First-principles data

formula & symmetry & theory & remark & result & lab value \\
\hline
tetragonal ordered Mg$_{0.25}$Cd$_{0.25}$Zn$_{0.5}$S & No. 121 & HSE06 hybrid DFT & - & calculated band gap 3.26 eV & - \\
tetragonal Hf$_{3}$Tc$_{2}$Tl & No. 123 & the bands' velocities (r2SCAN, with PBEsol's spin-orbit correction) & - & plasma energy in r2SCAN 3.72 eV & - \\
monoclinic Ba$_{3}$Pt$_{2}$Zn$_{2}$As$_{4}$ & No. 12 & r2SCAN meta-GGA & - & volume 24.4 Å³/atom & - \\
Tl2HfSeS2 & P21/m & HSE06 hybrid DFT & - & calculated least direct gap 1.44 eV & - \\
tetragonal CrTiO$_{4}$ & No. 141 & r2SCAN+U & - & formation energy -2.41 eV/atom & - \\
orthorhombic TmCrO$_{3}$ & No. 62 & HSE06 hybrid DFT & 4f levels left out & calculated least direct gap 4.52 eV & optical gap 3.29 eV (from a Tauc plot for a direct gap, at an unstated temperature, by diffuse reflectance, on a powder) \\
orthorhombic BiSbS$_{3}$ & No. 62 & AMSET (on r2SCAN's bands) & - & mobility of electrons in the photodiode 47.5 cm²/(V s); mobility of holes in the photodiode 6.6 cm²/(V s) & - \\
BaSi4O9 & P-6c2 & HSE06 hybrid DFT & - & formation energy -2.98 eV/atom & - \\